First-principles data

crystal	symmetry	method	volume [Å³ per atom]	measured
BaPtBiF (barium platinum bismuth fluoride)	P4/nmm, tetragonal	DFT (r2SCAN)	24.2	-
SrPtSb-type BaPtAs	-	r2SCAN+rVV10	25.6	-
W3ReB4 (tungsten rhenium boride)	Amm2, orthorhombic	DFT (r2SCAN)	10.2	-
HgInAlTe4 (mercury indium aluminum telluride)	I-4, tetragonal	DFT (r2SCAN)	34.4	-
BaMg(CO3)2	R-3	r2SCAN+rVV10	12.0	BaMg(CO3)2 (R32): volume = 12.21 Å³/atom (diffraction)
intermetallic PtAu	P4/mmm, tetragonal	DFT (r2SCAN)	16.4	-
CsLi3TiS4 (cesium lithium titanium sulfide)	P-43m, cubic	r2SCANh	28.2	-
CdNiO3	R-3	DFT (r2SCAN)	10.9	-